How well do first-principles methods describe NaNbO2 (P63/mmc)?

Lattice constant c. Calculations give 11.65 Å with DFT (PBE) and 11.51 Å with DFT (PBEsol). Measurements give 11.647 Å (diffraction).

Lattice constant a. Calculations give 2.946 Å with DFT (PBEsol) and 2.977 Å with DFT (PBE). Experiment gives 2.955 Å (diffraction).

Volume. Calculations give 10.61 Å³/atom with DFT-LDA, 11.28 Å³/atom with SevenNet-0 (machine-learned potential), 11.34 Å³/atom with MACE-MPA-0 (machine-learned potential), 10.79 Å³/atom with r2SCAN+rVV10, 10.82 Å³/atom with DFT (PBEsol), 11.11 Å³/atom with WC, 10.88 Å³/atom with the RPA on the volume (on PBEsol's orbitals), 11.18 Å³/atom with DFT (PBE), 10.8 Å³/atom with r2SCANh, 10.81 Å³/atom with hybrid DFT (HSE06), 11.23 Å³/atom with PW91, 10.97 Å³/atom with rev-vdW-DF2, 10.89 Å³/atom with DFT (r2SCAN) and 11.48 Å³/atom with PET-OMat-S (machine-learned potential). Experiment gives 11.01 Å³/atom (diffraction).